Computed values

trigonal Ga₂InP₃ (space group P3m1), -2.25% biaxial strain in the (0001) plane by GLLB-SC (remark: doubtful) → CBM effective mass 0.12 m_0
orthorhombic CSiO₄ (space group C222₁) by SevenNet-l3i5+D3(BJ) (machine-learned potential) → K0 49 GPa
AlTaO4 (space group P2/c) by PBE → average of the 8 shortest interatomic distances from the Al site 2.199 Å
hexagonal LaH₂F (space group P6/mmm), +1.6% uniaxial strain along [11-20] by WC → V/N 17.4 Å³ per atom
AlN (space group Fm-3m) by PBE → K0 245 GPa [measured: bulk modulus = 295 GPa (powder, diamond anvil cell equation of state)]
NbWMo2 (space group Fm-3m) by PET-MAD-S 1.6 (machine-learned potential) (remark: without LO-TO splitting) → highest optical phonon frequency at Γ 209 1/cm
antiperovskite Co₃AlC by r2SCAN (remark: doubtful) → N(E) within ~0.2 eV of EF 0.485 states/eV per atom
HfW₂S₃Se₃, two-dimensional (2D) nanosheet, +0.5% biaxial strain in its plane by HSE06@PBE → IP 5.86 eV